{"compound": "HfZr2CN2", "space_group": "P3m1", "system": "neutral point defect V_Zr (next to 3 C and 3 N), 24-atom simulation cell", "method": "BLYP", "electronic DOS in a window of about ±0.4 eV centered on the Fermi energy [states/eV per atom]": 0.181}
{"compound": "BaZnPF(100) slab", "space_group": "P4/nmm", "system": "film 6.3 angstroms in thickness", "method": "HSE06@PBE", "calculated lowest direct band-gap energy E_dir [eV]": 1.627}
{"compound": "CuFeCl4", "space_group": "C2/m", "system": "isolated sheet, 1-layer-thick film", "method": "rev-vdW-DF2", "average nearest-neighbour interatomic distance [Å]": 2.392, "vertical distance between the top and bottom atoms [Å]": 2.901, "a-axis length [Å]": 3.431, "b lattice parameter [Å]": 6.339}
{"compound": "GaAl2N3", "space_group": "P6_3mc", "system": "point defect Si_Ga, x_Si = 12.5%", "method": "PBEsol", "a-axis length [Å]": 3.136, "lattice constant c [Å]": 15.16, "average distance from the dopant site to its 4 nearest neighbors [Å]": 1.777, "relative change in mean atomic volume [%]": -0.050}
{"compound": "WC-type hafnium nitride", "expt.": "HfN (Fm-3m): volume = 11.53 Å³/atom (diffraction)", "method": "SevenNet-0 (machine-learned potential)", "volume [Å3/atom]": 12}
{"compound": "Al4AsP3", "space_group": "P6_3mc", "method": "PET-OMat-S (machine-learned potential)", "K_0 [GPa]": 78}
{"compound": "Ni2InSb(100) slab", "space_group": "Pmn2_1", "system": "film 5.8 angstroms in thickness", "method": "LDA", "remark": "doubtful: it includes the strain energy of another functional's geometry", "surface energy σ [J m⁻²]": 1.4}
{"compound": "CuSn5O6", "space_group": "P4mm", "method": "rev-vdW-DF2", "a-axis length [Å]": 3.843, "lattice constant c [Å]": 13.89}
{"compound": "CoNiSi4", "space_group": "R-3m", "system": "point defect Cu_Ni, site fraction 1/4", "method": "optB88-vdW", "remark": "doubtful: it includes the strain energy of another functional's geometry", "substitution energy [eV]": 1.8}
{"compound": "W (tungsten)", "system": "neutral point defect V_W, relative to the pure elements, supercell of 32 atoms", "expt.": "W (Im-3m): vacancy formation energy = 3.51 eV", "method": "GFN1-xTB (tight binding)", "formation energy [eV]": 1.0}
{"compound": "GeBiSbTe4", "space_group": "R3m", "system": "isolated sheet, 1-layer-thick film", "method": "LDA", "remark": "doubtful: it includes the strain energy of another functional's geometry", "formation energy [eV atom⁻¹]": -0.1}
{"compound": "Hg4SeTe3", "space_group": "Pmm2", "method": "PET-OMat-S (machine-learned potential)", "volume [Å3/atom]": 35}